Computed values

crystal; space group; system; method; remark; result; experiment
Na2S2O3 (disodium thiosulfate); Cm, #8; -; HSE06; -; computed smallest valence-to-conduction band separation at the same k-point 5.78 eV; -
Li2NiF4 (lithium tetrafluoronickelate(II)); I4/mmm, #139; compare: mixture; PBEsol; -; "GGA-PBEsol atomic volume 9.65 A^3/atom; formation energy calculated with the PBEsol functional -2.368 eV/atom; maximum local magnetic moment (PBEsol) 1.52 Bohr magnetons"; -
VAgRb2Se4; Fddd, #70; -; r²SCAN+rVV10; -; formation energy from the elements -1.01 eV/atom; -
HIO3 (iodic acid); P212121, #19; -; r²SCAN+D4; -; computed electronic band gap 3.61 eV; -
CaAs; Fm-3m; -; r²SCAN; -; volume 27.0 A^3/atom; CaAs (P-62m): volume 26.39 Å³/atom (diffraction)
YBrF; R-3m; -; optB86b-vdW; -; volume 22.0 A^3/atom; -
TiLi2TeO6; Pnn2, #34; -; HSE06; -; computed smallest valence-to-conduction band separation at the same k-point 4.23 eV; band gap 3.67 eV
AlSbSe3; Cmc21, #36; -; r²SCAN+rVV10; -; me* 0.96 m_e; -
GaCa2SiC6; P3m1, #156; -; r²SCAN; -; formation energy from the elements -0.24 eV/atom; -
Li5NCl2; R-3m, #166; -; r²SCAN+D4; -; "crystallographic density Dx 1.86 g/cc; energy above the convex hull of competing phases 0 meV atom⁻¹"; -
PbMgY; I4/mmm, #139; -; linear response in r²SCAN; -; EPC constant λ calculated with r2SCAN 0.20; -
ZnBaH4; F-43m, #216; -; r²SCAN, static, by perturbation theory; -; "powder-averaged static SHG coefficient 1.79 pm/V; largest zero-frequency second-harmonic coefficient d for co-polarized fields 2.44 pm/V"; -
scheelite-type BiLiF4; -; -; HSE06; -; computed smallest valence-to-conduction band separation at the same k-point 6.53 eV; -
CuSrSbOSe2; P21/m, #11; -; r²SCAN+rVV10; -; formation energy from the elements -1.33 eV/atom; -
Ta2RbS4; Pmm2, #25; -; r²SCAN; -; formation energy from the elements -1.39 eV/atom; -
Hg4BrF; I4mm, #107; -; HSE06; -; computed electronic band gap 0.79 eV; -
1T-palladium diselenide; P-3m1, #164; -; r²SCAN+rVV10, from the optical spectrum; -; free-carrier plasma frequency ωp 4.51 eV; -
ScBi (scandium bismuthide); P63/mmc, #194; -; r²SCAN+rVV10; -; magnetic moment per atom 0.00 μ_B/atom; -
Hg2CaNa3; P6/mmm, #191; -; PBEsol; -; magnetic moment per atom 0.00 μ_B/atom; -
beta′-AgMg; -; -; PBEsol; -; 300 K nanowire resistivity for a square cross section 8 nm on a side 12.8 μΩ cm; -
BaTiN2; P4/nmm; -; r²SCAN+rVV10; -; "min ω_opt(Γ) 82 cm-1; highest zone-centre vibrational frequency including the LO shift 827 cm-1; average frequency ω_avg of the polar lattice vibrations 167 cm-1"; -
YPb2SbO6; C2/c, #15; -; HSE06; -; computed smallest valence-to-conduction band separation at the same k-point 3.95 eV; -
Li2GeSeS2; Cmc21, #36; -; an independent-particle absorption spectrum (r²SCAN+rVV10, shifted to HSE06's gap); -; "optical anisotropy Δn (589 nm) 0.106; refractive index n (λ = 589 nm) 2.31; computed optical absorption edge minus bandgap 0.47 eV"; -
Mg2CuI5; Cmcm, #63; -; r²SCAN+rVV10; -; magnetic moment per atom 0.00 μ_B/atom; -
LaSbO2I2; Cm, #8; -; HSE06; -; computed smallest valence-to-conduction band separation at the same k-point 3.63 eV; -
HfTaMo; I4mm; -; linear response in PBEsol; -; electron-phonon coupling constant λ 0.92; -
LiC2H; P21/m; -; HSE06; -; computed electronic band gap 5.24 eV; -
Nb4NiP; P4/mcc; -; r²SCAN; -; formation energy from the elements -0.50 eV/atom; -
cubic zirconium oxysulfide; -; -; r²SCAN; -; high-frequency dielectric constant ε∞ (r2SCAN) 7.05; -
WVP; Pnma, #62; -; r²SCAN; -; "spin polarization P of the electric current (P < 0 for minority spin) 0.0 %; lowest Drude plasma frequency in any crystal direction 2.89 eV; maximum directional plasma frequency ωp,max 3.91 eV; ρλ 13.4 10⁻¹⁶ Ω m²; ρλ along the best axis 10.2 10⁻¹⁶ Ω m²; ρ0λ along the worst transport axis 18.8 10⁻¹⁶ Ω m²"; -
YGeAsO6; P312, #149; -; HSE06; -; formation energy from the elements -2.20 eV/atom; -
AuCsBr2Cl; I4/mmm, #139; -; r²SCAN+rVV10 with independent particles and HSE06's gap, where absorption reaches 1 per μm; by direct transitions alone, 0.04 eV above the indirect gap; E(α = 1 μm⁻¹) 0.80 eV; -